Computed values

[LDA] monoclinic Al4 As1 Ga1 P4 (space group Cm, No. 8): computed minimum direct band gap = 1.677 eV
[PW91] KAgBr2 (space group P-3m1), (10-10) surface, 11.0 Å film: computed minimum direct band gap = 2.416 eV
[GGA-PBEsol] cubic Mg3 P2 (space group Pn-3m, No. 224): computed minimum direct band gap = 1.112 eV [lab value: Mg3 P2 (Ia-3): band gap 1.6 eV (approximate value)]
[HSE06@PBE] chalcopyrite ZnSnP2 (space group I-42d), (110) surface, 7.9 Å film: computed minimum direct band gap = 1.772 eV [lab value: bulk ZnSnP2 (chalcopyrite, I-42d): band gap 1.64 eV (photoelectrochemical measurement)]
[HSE] monoclinic Mo1 Se1 Te1 (space group Pm, No. 6): computed minimum direct band gap = 1.581 eV
[HSE] HfTiO4 (space group P2/c): computed minimum direct band gap = 4.454 eV
[HSE06@PBE] trigonal Al1 Ga1 N2 (space group P3m1, No. 156): computed minimum direct band gap = 3.983 eV
[r²SCAN] rhombohedral Mg1 S2 (space group R-3m, No. 166), (11-20)-oriented surface, 9.8 Å film: computed minimum direct band gap = 1.622 eV
[LDA] Zn2AsBr (space group R3m), (11-20) surface, 4.0 Å film: computed minimum direct band gap = 2.587 eV
[GGA-PBE] monoclinic Sb4 Se1 Te5 (space group C2/m, No. 12), (010)-oriented surface, 8.5 Å film: computed minimum direct band gap = 0.958 eV
[GGA-PBEsol] trigonal Ba1 Cd2 Sb2 (space group P-3m1, No. 164), (10-11)-oriented surface, 3.7 Å film: computed minimum direct band gap = 0.986 eV
[GGA-PBE] monoclinic O3 Pb2 (space group P2₁/c, No. 14), (010)-oriented surface, 11.5 Å film: computed minimum direct band gap = 0.949 eV
[HSE] InGaS2 (space group P3m1), sheet, 2 layers: computed minimum direct band gap = 2.424 eV
[HSE06@PBE] monoclinic Ge1 O4 Si1 (space group P2₁, No. 4), (001)-oriented surface, 14.1 Å film: computed minimum direct band gap = 4.848 eV
[HSEsol] trigonal Ge1 Si2 (space group P3m1, No. 156), (11-20)-oriented surface, 7.8 Å film, hydrogen-capped: computed minimum direct band gap = 1.813 eV
[r2SCAN+rVV10] α-cristobalite GeO₂ (space group P4₁2₁2, No. 92), (001)-oriented surface, 11.0 Å film: computed minimum direct band gap = 2.293 eV [lab value: bulk GeO2 (rutile, P42/mnm): optical gap 5.35 eV (direct-allowed transition)]
[r2SCAN+D3(BJ)-ATM] monoclinic S2 Se1 Te1 Zr2 (space group Pm, No. 6), nanosheet, 1 layer: computed minimum direct band gap = 0.387 eV
[GGA-PBEsol] anatase-type ZrO₂ (space group I4₁/amd, No. 141), (001)-oriented surface, 13.5 Å film: computed minimum direct band gap = 3.191 eV [lab value: bulk ZrO2 (monoclinic, P21/c): smallest direct gap 5.3 eV (electron energy loss spectroscopy)]
[HSE] beta-HgS, (110)-oriented surface, 16.7 Å film: computed minimum direct band gap = 1.040 eV [lab value: HgS (F-43m): optical gap 0.54 eV (film, absorption edge from transmission and reflection)]
[GGA-PBE] ScIn2N3 (space group Cmc21): computed minimum direct band gap = 1.650 eV
[MS2] GaS (space group P63mc): computed minimum direct band gap = 2.252 eV [lab value: GaS (hexagonal layered, P63/mmc): smallest direct gap 3.1 eV]
[LDA] trigonal C2 K2 Pt1 (space group P-3m1, No. 164), (11-20)-oriented surface, 5.1 Å film (remark: doubtful): computed minimum direct band gap = 1.141 eV
[r²SCAN] Pd2TeSe3 (space group P21), sheet, 1 layer: computed minimum direct band gap = 1.572 eV
[HSE03] cubic Al1 N1 (space group F-43m, No. 216): computed minimum direct band gap = 5.041 eV [lab value: Al1 N1 (F-43m): smallest direct gap 5.93 eV (film, spectroscopic ellipsometry)]